When GaAlAs2 (Cm) (+0.8% uniaxial strain along [100]) is calculated with LDA, the calculated direct gap E_g,dir is 0.902 eV.
We ran LDA on the titanium tungsten oxide TiWO5 (#107) (remark: doubtful) and found that its electron band mass is 0.35 m_e.
When Ge3C5 (P-43m) is calculated with GFN1-xTB (tight binding), the empirical Vickers hardness estimate is 21.50 GPa, the polycrystalline longitudinal elastic wave velocity v_l is 8.525 km/s, the shear sound speed (polycrystalline) is 5.056 km/s and the elastic Debye temperature θ_D is 764.8 K.
When bcc Fe (Im-3m) is calculated with GGA-PBEsol, the magnetic moment is 2.13 μB/atom. Experimentally, Fe (Im-3m) has a saturation moment per atom of 2.22 μB (magnetization).
We ran GGA-PBEsol on Co2 O3 S3 Y2 (#115) and found that its V/N is 14.5 Å³ per atom.
We ran PBE+D3(BJ) on Ge3 N8 Si2 Sn1 (#6) (+0.5% biaxial strain in the (001) plane) and found that its electron band mass is 0.30 m_e.
We ran LDA on Ca1 S1 Se1 Zn1 (#156) and found that its formation energy per atom is -1.23 eV atom⁻¹.
We ran optB88-vdW on Mo1 Re1 S2 Se2 (#187) (+1.5% uniaxial strain along [11-20], other dimensions held) and found that its density of electronic states g(E) within roughly 0.2 eV on either side of the Fermi level is 0.556 states/eV per atom, its strain energy per atom is 2.370 meV per atom and its uniaxial stress (tension positive) is 2.022 GPa.
We ran LDA on the sodium lithium telluride Na5LiTe6 (#189) and found that its V/N is 29.2 Å³ per atom.
When GaAl4P5 (Cm) (+2% biaxial strain in the (001) plane) is calculated with PET-OMAD-S+D3(BJ) (machine-learned potential), the V/N is 20.3 Å³ per atom.
We ran MACE-MPA-0 (machine-learned potential) on the copper beryllium arsenide CuBe2As2 (#164) and found that its elastic stiffness constant C44 is 9.09 GPa, its Poisson's ratio (Hill) is 0.404, its polycrystalline longitudinal elastic wave velocity v_l is 4.439 km/s, its shear sound speed (polycrystalline) is 1.779 km/s and its elastic Debye temperature θ_D is 243.8 K.
We ran GGA-PBEsol on the zirconium niobium nitride ZrNb3N4 (#166) (remark: doubtful: it includes the strain energy of another functional's geometry) and found that its formation energy per atom is -1.59 eV atom⁻¹.
When the lanthanum titanium scandium oxide LaTi2ScO6 (#8) is calculated with r²SCAN, the density of electronic states g(E) within roughly 0.2 eV on either side of the Fermi level is 0.356 states/eV per atom.
When Sr2HfSnO6 (P4/m) (+1.6% uniaxial strain along [100], other dimensions held) is calculated with GGA-PBE, the mean nearest-neighbour distance is 2.203 Å, the shortest bond length from Sn to its first coordination sphere is 2.081 Å and the longest Sn–neighbour distance in the first coordination sphere is 2.089 Å.
When the gold copper indium oxide AuCuIn2O4 (#12) (-0.8% uniaxial strain along [100]) is calculated with vdW-DF (remark: doubtful), the directional harmonic mean hole mass ⟨1/m_h*⟩⁻¹ is 0.953 m_e.
When the hafnium titanium nickel silicide HfTi2NiSi4 (#6) (+0.75% biaxial strain in the (100) plane) is calculated with SCAN, the density of electronic states g(E) within roughly 0.2 eV on either side of the Fermi level is 0.526 states/eV per atom.
When vacancy-ordered double perovskite cesium tellurium chloride is calculated with GGA-PBEsol, the static dielectric constant ε_0 is 7.5.
We ran PBE+D3(BJ) on In8 S3 Se4 Te1 (#156) and found that its V/N is 29.0 Å³ per atom.
We ran GGA-PBE on Ge1 O4 Si1 (#5) (+1.5% biaxial strain in the (001) plane) and found that its V/N is 16.6 Å³ per atom.
We ran GGA-PBE on As1 Ga3 P2 (#44) (on the lattice of In3P2As) (remark: doubtful) and found that its polycrystalline shear modulus in the Voigt-Reuss-Hill approximation is 29.95 GPa, its E_Hill is 57.51 GPa, its Poisson's ratio (Hill) is -0.040, its polycrystalline longitudinal elastic wave velocity v_l is 4.067 km/s, its shear sound speed (polycrystalline) is 2.930 km/s and its elastic Debye temperature θ_D is 312.6 K.
We ran GGA-PBE on Ag2 Br1 F1 (#129) and found that its average distance from the F site to its 6 nearest neighbors is 2.648 Å.
When Mn3Co2Ni (P4/mmm) (-1.6% biaxial strain in the (001) plane) is calculated with MEAM (force field), the V/N is 11.4 Å³ per atom.
We ran LDA on Mn2CoNi (Fm-3m) (at 6 GPa) and found that its magnetic moment is 1.91 μB/atom.
When the iron cobalt sulfide Fe3Co3S8 (#166) (+3% biaxial strain in the (0001) plane, other dimensions held) is calculated with GGA-PBE (remark: doubtful), the density of electronic states g(E) within roughly 0.4 eV on either side of the Fermi level is 0.915 states/eV per atom, the near-E_F spin polarization is -22.18 %, the maximum atom-resolved spin moment is 1.766 Bohr magnetons, the strain energy per atom is 18.27 meV per atom and the average in-plane stress (tensile positive) is 6.183 GPa.